Simulation summary

LiCoC4O4 (P-43m) (under an applied pressure of 2 GPa) was studied in BLYP, where its calculated band gap equals 4.11 eV.

La3CuSnSe7 (P63) (ε_biax = -1% in the (0001) plane) was studied in r2SCAN, where its calculated band gap equals 1.54 eV.

Ta4Sb2AsP (P-3m1) was studied in r2SCAN, where its calculated band gap equals 0.00 eV.

Within r2SCAN, Ti3NbAl8 (Cm) (-1% [010] uniaxial strain) is found to have a calculated band gap of 0.00 eV.

La3NdTe4Cl4 (P-1) was studied in HSE06, where its calculated band gap equals 1.09 eV.

Within PBEsol, MAX-phase Ti2CGe is found to have a calculated band gap of 0.00 eV. As measured, it has a band gap of 0 eV (a metal, no gap).

Within r²SCAN+SOC, Sc6Ga2N (Fm-3m) is found to have a calculated band gap of 0.00 eV.

CaGeSeO6 (P312) was studied in DD-PBE0, where its calculated band gap equals 5.81 eV.

NiNbGe2 (P4/nmm) (ISPIN = 1) was studied in AM05, where its calculated band gap equals 0.00 eV.

LuSc2ZnN (P4/mmm) was studied in LDA (VWN), where its calculated band gap equals 0.00 eV.

W2Mo2NbCrC6 (Cm) (-3.6% biaxial strain in (001), no Poisson relaxation) was studied in HSE06, where its calculated band gap equals 0.00 eV.

Within PBEsol, NaSnBi (P63mc) (keeping the NaSnSb lattice) is found to have a calculated band gap of 0.00 eV.

Within HSE06, RhCo3 (Imm2) is found to have a calculated band gap of 0.00 eV.

Within GW (G₀W₀@r²SCAN), C4H10F4GeS2 (P21/c) (under an applied pressure of 3 GPa) is found to have a calculated band gap of 7.60 eV.

Within HSE06, In7GaAs4Bi4 (Pm) is found to have a calculated band gap of 0.00 eV.

Sn3Mg2Se2Te3 (Immm) (ε_biax = +0.75% in the (001) plane) was studied in HSE06, where its calculated band gap equals 0.69 eV.

Cu2CdSnSeTe3 (Aem2) was studied in HSE06, where its calculated band gap equals 0.63 eV.

Within HSE06, La6IrO12 (R-3) (+1% biaxial strain in the (0001) plane) (remark: doubtful: the run may have ended in a false, metastable or unconverged electronic or spin state) is found to have a calculated band gap of 0.57 eV.

Within rev-vdW-DF2, TiSn2S4Se2 (Cm) (remark: doubtful: the gap is so narrow that the bands may be crossed or inverted) is found to have a calculated band gap of 0.03 eV.

Y2Ta2Rh3 (R-3m) was studied in BEEF-vdW, where its calculated band gap equals 0.00 eV.

Ti2Cu3Ag3 (Pmm2) was studied in r2SCAN, where its calculated band gap equals 0.00 eV.

Within PBEsol, Hf2Nb2WC5 (R3m) (under an applied pressure of 6 GPa) is found to have a calculated band gap of 0.00 eV.

Within HSE06, Cu2CdSnS3Se (P1) is found to have a calculated band gap of 0.97 eV.

Within HSE06, GaB4N3P2 (R3m) is found to have a calculated band gap of 1.26 eV.

Within BEEF-vdW, Ti2CrIr2NiAl2 (P-4m2) is found to have a calculated band gap of 0.00 eV.

Cr3PtAu4 (P2/m) (+1.2% [100] uniaxial strain) was studied in HSE06, where its calculated band gap equals 0.00 eV.

Nb2Rh2AlSb (I-42d) (keeping the Nb2Rh2InSb lattice) was studied in PBEsol, where its calculated band gap equals 0.19 eV.

TiNbGa2As2 (P4mm) was studied in HSE06, where its calculated band gap equals 0.00 eV.

Within rev-vdW-DF2, Cu2HgSiSeTe3 (Cm) is found to have a calculated band gap of 0.00 eV.

Al4Se4BrClI2 (P1) was studied in rev-vdW-DF2 (remark: doubtful: it relaxed to a cell whose proportions differ from the given one's by over 8%), where its calculated band gap equals 1.88 eV.

Mg3La4Ag (P4/mmm) was studied in HSEsol, where its calculated band gap equals 0.00 eV.

rhombohedral KNbO3 (+0.75% shear deformation between [11-20] and [1-100]) was studied in LDA, where its calculated band gap equals 1.62 eV.